First-principles data

GGA-PBE predicts that Cu₃TeS₃Cl in R3m (+1.6% biaxial strain in the (0001) plane) has a lattice constant a of 7.557 angstrom, a lattice constant c of 10.22 angstrom, a mass per unit volume of 4.434 g/cm^3, a mean nearest-neighbour distance of 2.343 angstrom, a shortest S–neighbor distance in the first coordination shell of 2.298 angstrom and a longest S–X distance (X = first-shell neighbor) of 2.466 angstrom. Experimentally, unstrained Cu3TeS3Cl (R3m) has a = 7.35, c = 10.387 Å (diffraction).